First-principles data

hybrid DFT (HSE06) run on Y3TaO7 (space group C2221) finished: static dielectric constant = 21.6
hybrid DFT (HSE06) run on Ba3ZnTiWO9 (space group P3m1) finished: static dielectric constant = 39.9
hybrid DFT (HSE06) run on LaY3O6 (space group Ia-3, No. 206) finished: static dielectric constant = 14.7
r²SCAN+U, with HSE06's ε∞ run on Ca3V2O7 (space group Cmc2_1, No. 36) finished: static dielectric constant = 30.7
r²SCAN+D4 run on alpha-Hg2MoO4 (space group C2/c) finished: static dielectric constant = 16.7
r²SCAN+U, with HSE06's ε∞ run on MgNi4O8 (space group R-3m, No. 166) finished: static dielectric constant = 10.1
DFT (r2SCAN) run on NaY(SeO4)2 (space group I-4, No. 82) finished: static dielectric constant = 10.4
hybrid DFT (HSE06) run on BaLa7Mg5Nb3O24 (space group P1, No. 1) finished: static dielectric constant = 36.6
DFT (r2SCAN) run on Zr3SnO8 (space group P1, No. 1) finished: static dielectric constant = 19.4
DFT (r2SCAN) run on cesium tetratellurite (space group I-42d, No. 122) finished: static dielectric constant = 31.5
DFT (r2SCAN) run on MgF2 (space group Pbcn) finished: static dielectric constant = 5.4 [expt.: MgF2 (phase not stated): static permittivity = 5.5 (at radar frequencies)]
DFT (r2SCAN) run on La2W2O9 (space group P-1) finished: static dielectric constant = 24.4
hybrid DFT (HSE06) run on calcite-type gallium orthoborate finished: static dielectric constant = 10.0
PBE0 run on SrMgHf7O16 (space group P1, No. 1) finished: static dielectric constant = 17.9
DFT (r2SCAN) run on BaBe2Si2O7 (space group Pmn2_1, No. 31) finished: static dielectric constant = 9.2
hybrid DFT (HSE06) run on barium metatantalate (space group Pbam, No. 55) finished: static dielectric constant = 45.6 [expt.: BaTa2O6 (phase not stated): static permittivity = 22 (film)]
r²SCAN+U run on O3-nickel(IV) oxide finished: static dielectric constant = 11.6
r²SCAN+rVV10 run on BaYCuSe3 (space group Cmcm, No. 63) finished: static dielectric constant = 14.3
r²SCAN+U, with HSE06's ε∞ run on NiAsO3 (space group P1) finished: static dielectric constant = 8.7
DFT (r2SCAN) run on La2Bi4O9 (space group P21/c) finished: static dielectric constant = 30.7
hybrid DFT (HSE06) run on Ho3ScO6 (space group R-3, No. 148) finished: static dielectric constant = 12.4
DFT (r2SCAN) run on Ca2Ge7O16 (space group P-4b2, No. 117) finished: static dielectric constant = 9.5
r²SCAN, with HSE06's ε∞ run on orthorhombic YMnO3 (space group Pnma) finished: static dielectric constant = 17.7 [expt.: YMnO3 (Pnma): static permittivity = 20 (film, 150 nm, along b, capacitance at 100 kHz)]
hybrid DFT (HSE06) run on layered hexagonal MgMoN2 finished: static dielectric constant = 14.7
DFT (r2SCAN) run on BaAu2O4 (space group I4_1/a, No. 88) finished: static dielectric constant = 10.1
r²SCAN+rVV10 run on ordered Hg0.2Cd0.8Te (space group R3m, No. 160) finished: static dielectric constant = 12.5
DFT (r2SCAN) run on Ca3MoO6 (space group P2_1/c, No. 14) finished: static dielectric constant = 29.0
r²SCAN, with HSE06's ε∞ run on Gd3GaO6 (space group Cmc2_1, No. 36) finished: static dielectric constant = 14.5 [expt.: Gd0.3Ga0.1O0.6 (alloy): static permittivity = 20.8 (film, stack on GaAs including 1 nm Ga2O3 template layer, quasi-static C-V)]
hybrid DFT (HSE06) run on tetragonal spinel zinc orthogermanate finished: static dielectric constant = 10.9 [expt.: Zn2GeO4 (R-3): static permittivity = 7.02 (polycrystal, infrared dispersion analysis)]
DFT (r2SCAN) run on Cd3SiO5 (space group P4/nmm) finished: static dielectric constant = 15.9
hybrid DFT (HSE06) run on yttrium monosilicate (space group C2/c, No. 15) finished: static dielectric constant = 9.3 [expt.: Y2SiO5 (monoclinic, C2/c): static permittivity = 10.39 (single crystal, along b, 296 K, multi-mode whispering gallery microwave resonator)]
hybrid DFT (HSE06) run on Ca2MoO4 (space group Pbca, No. 61) finished: static dielectric constant = 16.1